First-principles data

With DFT-LDA, we obtain for MgLa2Y in P4mm (under biaxial strain of +0.8% in the (001) plane) a V/N of 29.5 Å^3/atom.

Calculations on Si7C in Pmm2 with PET-MAD-S 1.6 (machine-learned potential) yield a V/N of 17.2 Å^3/atom.

With HSE, we obtain for ZrNbSn in I4/mmm a V/N of 21.0 Å^3/atom.

In experiments on Sc3As2 (Pnma), the volume is 20.49 Å³/atom (diffraction). Calculations on Sc3As2 in R-3m with r2SCAN-L yield a V/N of 22.4 Å^3/atom.

As measured, unstrained PtAl2 (Fm-3m) has a volume of 17.20 Å³/atom (diffraction). With MS1, we obtain for fluorite-type PtAl2 in Fm-3m (+2.4% axial strain in the [111] direction) a V/N of 17.3 Å^3/atom.

Calculations on La2Y2GePTe2 in P2/m with r²SCAN yield a V/N of 29.5 Å^3/atom.

Calculations on SrSn3Te3Se in Amm2 with PET-OMAD-S (machine-learned potential) yield a V/N of 31.3 Å^3/atom.

With r2SCAN+D4, we obtain for HgSbAs in P3m1 a V/N of 26.1 Å^3/atom.

Calculations on WMoO6 in R3m (at 6 GPa) with MACE-MPA-0 (machine-learned potential) yield a V/N of 14.0 Å^3/atom.

Calculations on Cu7Si in Fm-3m with r²SCAN yield a V/N of 11.5 Å^3/atom.

Calculations on HfTa5N6 in P-6m2 with HISS yield a V/N of 10.5 Å^3/atom.

With MS1, we obtain for FePtNi in I4mm (under biaxial strain of +0.8% in the (110) plane) a V/N of 12.6 Å^3/atom.

Calculations on SnS2 in Pnnm with PET-MAD-S 1.6 (machine-learned potential) yield a V/N of 26.8 Å^3/atom.

As measured, YAlO3 (P63/mmc) has a volume of 12.34 Å³/atom (diffraction). With GGA-PBEsol, we obtain for YAlO3 in R-3c a V/N of 10.0 Å^3/atom.

Calculations on Mn2CoRu3Sn2 in Fmmm with r²SCAN yield a V/N of 14.8 Å^3/atom.

Calculations on Mg3RhGa2 in Immm (+2% uniaxial strain along [100]) with HSE (remark: doubtful: it relaxed to a cell whose proportions differ from the given one's by over 8%) yield a V/N of 18.1 Å^3/atom.

When TaSi2 (P6422) is measured, the volume is 14.47 Å³/atom (diffraction). Calculations on TaSi2 in Fddd with GGA-PBEsol yield a V/N of 14.4 Å^3/atom.

Calculations on Ba4AsBiO in I4mm with r²SCAN yield a V/N of 35.8 Å^3/atom.

With HISS, we obtain for NaInS in Cmcm a V/N of 25.1 Å^3/atom.

With B1WC, we obtain for In2Al2PAs3 in R3m a V/N of 24.4 Å^3/atom.

With PET-OMAD-S (machine-learned potential), we obtain for GeSi2 in Imma (-3% biaxial strain in the (001) plane) a V/N of 20.1 Å^3/atom.

With GGA-PBEsol, we obtain for Ba2Cu2STeSe in Cm (under biaxial strain of +1% in the (001) plane) a V/N of 25.1 Å^3/atom.

Calculations on ordered Ba2LaAl0.5In0.5O in I4/mmm with vdW-DF-C09 yield a V/N of 29.2 Å^3/atom.

Calculations on Zr2Ti2PbSb in I4mm with HSE yield a V/N of 20.8 Å^3/atom.